At the DFT (PBEsol) level, SrAl<sub>2</sub>HfO<sub>6</sub> in R32, No. 155 shows an atomic volume of 10.1 Å³/atom. At the PET-MAD-S 1.6 (machine-learned potential) level, TiNF in F-43m, No. 216 shows an atomic volume of 9.8 Å³/atom. At the PET-OMat-S+D3(BJ) (machine-learned potential) level, BaPbTi2O6 in Pm (-0.5% biaxial strain in the (001) plane) shows an atomic volume of 12.8 Å³/atom. At the PET-OMAD-S (machine-learned potential) level, Ca<sub>2</sub>GaSb in Amm2, No. 38 shows an atomic volume of 26.9 Å³/atom. At the DFT (PBEsol) level, Si2GeO6 in C222 (remark: doubtful) shows an atomic volume of 14.6 Å³/atom. At the r2SCAN meta-GGA level, La<sub>2</sub>Ag<sub>4</sub>MgCd in P4/mmm, No. 123 shows an atomic volume of 23.5 Å³/atom. At the DFT (PBE) level, Pt shows an atomic volume of 15.6 Å³/atom. Measurements on Pt (Fm-3m) find a volume of 15.08 Å³/atom (diffraction). At the DFT (PBE) level, In<sub>2</sub>O<sub>3</sub> in C2/m, No. 12 shows an atomic volume of 13.8 Å³/atom. In the lab, In2O3 (R-3c) shows a volume of 12.61 Å³/atom (diffraction). According to SevenNet-0 (machine-learned potential), Ti2TaVSi4 in Pmm2 (remark: doubtful: it relaxed to a cell whose proportions differ from the given one's by over 8%) has an atomic volume of 15.3 Å³/atom. According to DFT (PBE), Ru<sub>2</sub>PtNiSi<sub>4</sub> in Pm, No. 6 has an atomic volume of 13.8 Å³/atom. According to GFN1-xTB (tight binding), ordered Sn<sub>0.25</sub>Si<sub>0.25</sub>Ge<sub>0.5</sub> in P3m1, No. 156 (-2% (0001) biaxial strain) has an atomic volume of 24.9 Å³/atom. At the r2SCAN meta-GGA level, MgAlCH in P4/mmm, No. 123 (+0.75% strain applied along the [110] axis) shows an atomic volume of 9.8 Å³/atom.